1. Mo2SSe2Te [R3m], +2.4% biaxial strain in the (0001) plane, other dimensions held: MACE-MPA-0+D3(BJ) (machine-learned potential) (remark: without LO-TO splitting) highest optical phonon frequency at Γ 381 cm-1
2. In<sub>4</sub>N<sub>3</sub>As [#25]: PET-OMAD-S (machine-learned potential) (remark: without LO-TO splitting) highest optical phonon frequency at Γ 525 cm-1
3. In<sub>3</sub>Ga<sub>2</sub>Al<sub>2</sub>Sb<sub>7</sub> (indium gallium aluminum antimonide) [#160]: r²SCAN (remark: without LO-TO splitting) highest optical phonon frequency at Γ 322 cm-1
4. In7PAs6 [R3m], at 2 GPa: r²SCAN (remark: without LO-TO splitting) highest optical phonon frequency at Γ 328 cm-1
5. Ti-Nb-Ru compound TiNbRu<sub>2</sub> [#63]: PET-OMat-S (machine-learned potential) (remark: without LO-TO splitting) highest optical phonon frequency at Γ 249 cm-1
6. BaPbWO<sub>6</sub> (barium lead tungsten oxide) [#149], under an applied pressure of 2 GPa: GGA-PBEsol (remark: without LO-TO splitting) highest optical phonon frequency at Γ 758 cm-1
7. GaBP<sub>2</sub> [#156]: GGA-PBEsol (remark: without LO-TO splitting) highest optical phonon frequency at Γ 708 cm-1
8. Ta-Nb-In compound TaNbIn [#107]: PET-OMat-S (machine-learned potential) (remark: without LO-TO splitting) highest optical phonon frequency at Γ 196 cm-1
9. Fe3PtCo2 [Cmmm]: GGA-PBEsol (remark: without LO-TO splitting) highest optical phonon frequency at Γ 284 cm-1
10. Ni-Pt-Ag-Bi compound Ni<sub>2</sub>PtAg<sub>3</sub>Bi<sub>6</sub> [#148], -0.5% isotropic strain within the (0001) plane: PET-OMAD-S (machine-learned potential) (remark: without LO-TO splitting) highest optical phonon frequency at Γ 166 cm-1
11. CIN [R3m]: DFT-LDA (remark: without LO-TO splitting) highest optical phonon frequency at Γ 2199 cm-1 [experiment: highest zone-centre phonon 2172 cm⁻¹ (78 K, Raman)]
12. Ti-Ni-Cu-Al compound TiNiCuAl [#216], under an applied pressure of 4 GPa: HSE (remark: without LO-TO splitting) highest optical phonon frequency at Γ 323 cm-1
13. YZnSbO [R-3m]: GGA-PBEsol (remark: without LO-TO splitting) highest optical phonon frequency at Γ 456 cm-1
14. Ca-Ag-Y-Zn compound CaAgYZn [#99]: GGA-PBEsol (remark: without LO-TO splitting) highest optical phonon frequency at Γ 179 cm-1
15. CaGeP<sub>2</sub> [#122]: GGA-PBEsol (remark: without LO-TO splitting) highest optical phonon frequency at Γ 398 cm-1
16. Na<sub>2</sub>CsNbO<sub>4</sub> (sodium cesium niobium oxide) [#121], -3% isotropic strain within the (001) plane: r2SCAN+D3(BJ) (remark: without LO-TO splitting) highest optical phonon frequency at Γ 825 cm-1
17. Hg<sub>3</sub>S<sub>2</sub>Se [#44]: r²SCAN (remark: without LO-TO splitting) highest optical phonon frequency at Γ 269 cm-1
18. Sn<sub>3</sub>MgO<sub>4</sub> (tin magnesium oxide) [#38]: r2SCAN+rVV10 (remark: without LO-TO splitting) highest optical phonon frequency at Γ 583 cm-1
19. RbZnAs [P-6m2]: GGA-PBEsol (remark: without LO-TO splitting) highest optical phonon frequency at Γ 238 cm-1
20. Ca-Au-Ag compound Ca<sub>2</sub>AuAg [#123]: MACE-MPA-0 (machine-learned potential) (remark: without LO-TO splitting) highest optical phonon frequency at Γ 165 cm-1
21. ordered Sn<sub>0.25</sub>Si<sub>0.75</sub> [#8]: HSE (remark: without LO-TO splitting) highest optical phonon frequency at Γ 499 cm-1
22. Cs<sub>2</sub>RbIrO<sub>6</sub> (cesium rubidium iridium oxide) [#225]: GGA-PBEsol (remark: without LO-TO splitting) highest optical phonon frequency at Γ 782 cm-1
23. D03 Cu<sub>3</sub>Al, [001] axis strained uniaxially by +2%: DFT-LDA (remark: without LO-TO splitting) highest optical phonon frequency at Γ 301 cm-1
24. Nb-Ru-Ni compound NbRu<sub>2</sub>Ni [#123]: MACE-MPA-0 (machine-learned potential) (remark: without LO-TO splitting) highest optical phonon frequency at Γ 206 cm-1